Sn₂CuAg₅ [Pmm2], sheared by +6.75% between the [010] and [100] axes by PBE+D3 => calculated band gap 0.00 eV
Si₃GeSn₂ [Imm2], +1.5% biaxial strain parallel to (001), zero out-of-plane strain by DFT (PBEsol) (remark: doubtful: the gap is so narrow that the bands may be crossed or inverted) => calculated band gap 0.11 eV
ordered W₀.₇₅Mo₀.₂₅Se₂ [Pmm2], +3% biaxial strain parallel to (010), zero out-of-plane strain by PBE0@PBE => calculated band gap 1.85 eV
InAlO₃ [R3c] by HSE03 => calculated band gap 3.82 eV
GaInO₃ [R3c], +3% biaxial strain parallel to (0001), zero out-of-plane strain by AM05 => calculated band gap 0.96 eV; vs observed: unstrained GaInO3 (β-Ga2O3 type, C2/m): band gap = 3.3 eV (approximate)
GeBi₂Te₄, freestanding sheet by DFT-LDA => calculated band gap 0.43 eV
AgCsO [I4/mmm], constrained to the RbAgO lattice by HSE06@PBE => calculated band gap 2.79 eV
ordered Hf₀.₅Ti₀.₅O₂ [P2₁], under biaxial strain of -2.25% in the (001) plane by DFT (PBE) => calculated band gap 2.62 eV; vs observed: Hf0.5Ti0.5O2 (orthorhombic, Pbcn): optical gap = 3.42 eV (film, as deposited, indirect allowed transition, XPS Hf:Ti 0.48:0.52, optical absorption)
ordered Cd₀.₅Zn₀.₅O [P4̄m2], +1.5% uniaxial strain parallel to [100] by DFT-LDA => calculated band gap 0.00 eV
Re₂Ta₂SeTe₇ [P3m1], at p = 3 GPa by r2SCAN meta-GGA => calculated band gap 0.00 eV
Na2NbAsO6 [R32] by r2SCAN meta-GGA => calculated band gap 2.10 eV
Al₂GaP₃ [Cmc2₁], Cmc21 site ordering, fraction of unlike pairs = 33% by HSE06@PBE => calculated band gap 2.49 eV
ordered In₀.₅Al₀.₅N [P3m1], -0.5% uniaxial strain parallel to [0001] by GLLB-SC => calculated band gap 2.10 eV; vs observed: In0.5Al0.5N (alloy, wurtzite, P63mc): optical gap = 2.56 eV (film, sputtered on sapphire, degenerate n-type 10^20-10^21 cm-3, Burstein-Moss shifted)
Hf₂P [P6̄2m], +3% biaxial strain parallel to (0001), zero out-of-plane strain by PW91 => calculated band gap 0.00 eV
cubic AlLaO₃, uniaxial [110] strain of +3%, laterally clamped by HSE06 hybrid DFT => calculated band gap 4.53 eV; vs observed: unstrained AlLaO3 (amorphous): band gap = 5.6 eV
Al₄O₅ [Cmcm] by HSE06@PBE => calculated band gap 1.83 eV
wurtzite MgS [P6₃mc] by r2SCAN meta-GGA => calculated band gap 4.15 eV
Co₇Ge₂Si₂ [P3m1], +2% biaxial strain parallel to (101̄0), zero out-of-plane strain by DFT-LDA => calculated band gap 0.00 eV
GeSi₅C₆ [P31m], +1% biaxial strain parallel to (101̄0), zero out-of-plane strain by GW (G0W0 from PBE) => calculated band gap 3.12 eV
CaF₂ [Fm3̄m] by HSE06@PBE => calculated band gap 9.54 eV; vs observed: band gap = 12.1 eV (bulk)
ZnAl6SiN8 [Pm] by HSE06@PBE => calculated band gap 4.84 eV
ThLa [Pm-3m] by rev-vdW-DF2 => calculated band gap 0.00 eV
SnSi6C7 [I-4m2], +1% biaxial strain in the (001) plane by DFT (PBE) => calculated band gap 1.05 eV
ordered MoS₁.₅Se₀.₅ [Imm2], under biaxial strain of +1.5% in the (001) plane by GFN1-xTB (tight binding) (remark: doubtful: it relaxed to a cell whose proportions differ from the given one's by over 8%) => calculated band gap 0.67 eV; vs observed: MoS1.5Se0.5 (alloy, P63/mmc): optical gap = 1.79 eV (1 layer, photoluminescence)
Pb2AlTaO6 [P4/mmm] by DFT (PBE) => calculated band gap 1.54 eV
Zn₂CdMgSi₂O₈ [C2], under biaxial strain of -0.5% in the (010) plane by r2SCAN meta-GGA => calculated band gap 3.19 eV
PbSnMgBr₆ [P312], at p = 4 GPa by GLLB-SC => calculated band gap 2.99 eV
NbTaAl₂Sr₄O₁₂ [I4/mmm] by DFT (PBE) => calculated band gap 0.84 eV
NiFeB₂ [P2₁/c] by DFT (PBEsol) => calculated band gap 0.00 eV
HfTi3Si4 [Pm], +1.5% biaxial strain in the (001) plane by r2SCAN meta-GGA => calculated band gap 0.00 eV
ordered Ta₀.₂₅Nb₀.₇₅P [Pm], +1% uniaxial strain parallel to [001] by DFT (PBE) => calculated band gap 0.00 eV
ZrO2 [Fm-3m], on the lattice of CeO2 by r2SCAN meta-GGA => calculated band gap 3.24 eV; vs observed: unstrained ZrO2 (phase not stated): band gap = 5.8 eV